Formula & Space group & System & Functional & Remark & Result & measured \\
\hline
ferroelectric LiTaO3 & R3c & (11-20) surface, 10.3 Å film & GGA-PBEsol & - & electron affinity 3.37 eV & - \\
InGaScAlO6 & R3 & - & MACE-MPA-0 (machine-learned potential) & - & bulk modulus 183 GPa & - \\
IrS$_{4}$Ta & #31 & - & PET-OMat-S+D3(BJ) (machine-learned potential) & - & formation energy -0.89 eV per atom & - \\
ordered Sc$_{0.5}$Ga$_{0.5}$N & #166 & - & SCAN & - & calculated band gap 1.91 eV & - \\
ordered SrHf$_{0.75}$Zr$_{0.25}$O$_{3}$ & #83 & - & r²SCAN & doubtful & hole mass (harmonic mean over directions) 2.507 m_e & - \\
M'-O$_{4}$TaY & - & neutral point defect Y$_{Ta}$, 24-atom cell, from the pure elements & LAK & doubtful: it includes the strain energy of another functional's geometry & formation energy 5.33 eV & - \\
Bi$_{2}$Cu & #140 & - & GGA-PBEsol & - & density of states within about 0.2 eV of the Fermi level 0.513 states/eV per atom & - \\
Al$_{2}$CTe & #160 & (11$\bar{2}$0) face, 11.0 Å film & HSE06@PBE & - & ionization potential 5.06 eV & - \\
B$_{4}$CoCrFeMo$_{3}$ & #6 & - & SevenNet-l3i5 (machine-learned potential) & - & shear modulus (Hill average) 111.7 GPa; Young's modulus (Hill average) 297.7 GPa; highest zone-centre vibration of the computed cell 639.5 cm⁻¹; energy of mixing from Mo4FeCoB4 and Cr4FeCoB4 in the P4/m structure 18.32 meV/atom; Poisson's ratio (Hill average) 0.332; longitudinal speed of sound in a polycrystal 7.378 km/s & - \\
CGe$_{3}$Si$_{4}$ & #215 & - & GFN1-xTB (tight binding) & - & volume 19.5 Å³ per atom & - \\
Cd$_{3}$Mg$_{3}$S$_{5}$Se & #156 & neutral point defect V$_{S}$ (site 3 of 5), 36-atom cell & GGA-PBEsol & - & mean outward shift of the defect site's first shell of neighbours -0.117 Å; largest shift of a host atom 1.143 Å & - \\
IrO$_{4}$W & #14 & - & GGA-PBE & - & lowest optical phonon at the zone centre (negative if imaginary) -151.9 cm⁻¹ & - \\
ordered HfSn$_{0.5}$Si$_{0.5}$O$_{4}$ & #119 & - & GGA-PBEsol & doubtful & hole mass (harmonic mean over directions) 3.798 m_e & - \\
C$_{2}$CrTi & #166 & - & GGA-PBEsol & - & lowest optical phonon at the zone centre (negative if imaginary) 181.1 cm⁻¹ & - \\
Al$_{6}$Cu$_{2}$Ru & #164 & (10$\bar{1}$0) face, 7.1 Å film & r²SCAN & - & work function 4.36 eV & - \\
B$_{2}$La$_{3}$N$_{3}$Ni$_{2}$ & #139 & (100) face, 7.4 Å film & GGA-PBEsol & - & density of states within about 0.2 eV of the Fermi level 0.470 states/eV per atom & - \\
YTlBr4 & Cmmm & (010) surface, 10.5 Å film & HSE06@PBE & - & calculated smallest direct gap 4.559 eV & - \\
orthorhombic LaO$_{3}$Rh & - & point defect Sr$_{La}$, 25% Sr & SCAN & - & calculated widest gap near the Fermi level 1.055 eV; calculated gap between filled and empty levels 0.000 eV & undoped LaO3Rh (Pnma): band gap 1.35 eV \\
BiIn$_{2}$Sb & #160 & - & PET-MAD-S 1.6+D3(BJ) (machine-learned potential) & - & volume 36.0 Å³ per atom & - \\
ordered Sn$_{0.5}$Si$_{0.5}$O$_{2}$ & #20 & neutral point defect V$_{O}$ (site 2 of 2), 24-atom cell, from the pure elements & r2SCAN+D3(BJ)-ATM & - & formation energy 3.74 eV & - \\
CTaW & #156 & - & r²SCAN & - & lattice constant a 3.087 Å; lattice constant c 4.758 Å & - \\
willemite-II Si3N4 & I-43d & C substituting for N, 1 in 16 & GGA-PBE & - & net spin moment of the cell 1 μB; largest spin moment on one atom 0.702 μB & - \\
rhombohedral In$_{2}$S$_{4}$Zn & #160 & 2D sheet, 1 layer & MACE-MPA-0+D3(BJ) (machine-learned potential) & - & cleavage energy 0.48 J/m² & - \\
ordered Ga$_{0.5}$Al$_{0.5}$N & #156 & (11$\bar{2}$0) face, 4.7 Å film & GGA-PBEsol & - & calculated smallest direct gap 1.615 eV & - \\
TiSiC2 & P3m1 & (11-20) surface, 8.1 Å film & HSEsol & - & electron affinity 3.00 eV & - \\
Al$_{2}$NP & #156 & (11$\bar{2}$0) face, 5.2 Å film & r²SCAN & - & ionization potential 5.57 eV & - \\
ordered Hf$_{0.8}$Ti$_{0.2}$C & #12 & (100) face, 13.9 Å film & GGA-PBE & - & density of states within about 0.2 eV of the Fermi level 0.343 states/eV per atom & - \\
AlCo$_{2}$Cu$_{2}$ & #139 & (001) face, 14.6 Å film & GGA-PBEsol & - & work function 4.42 eV & - \\
GeBi4Te7 & P-3m1 & I substituting for Te (site 2 of 4), 1 in 21 & SevenNet-0 (machine-learned potential) & doubtful: it includes the strain energy of another functional's geometry & substitution energy -0.39 eV & - \\
MnCrGa2 & Fm-3m & - & DFT-LDA & - & density of states within about 0.2 eV of the Fermi level 0.737 states/eV per atom; mean Fermi velocity 3.199 10⁵ m/s; spin polarisation near the Fermi level -53.32 %; largest spin moment on one atom 2.000 μB & - \\
orthorhombic InLaO$_{3}$ & #62 & - & GGA-PBE & - & volume 14.7 Å³ per atom & volume 13.97 Å³/atom (295 K, diffraction) \\
diamond cubic Si & - & - & DFT-LDA & - & volume 19.6 Å³ per atom & volume 20.02 Å³/atom (298 K, diffraction) \\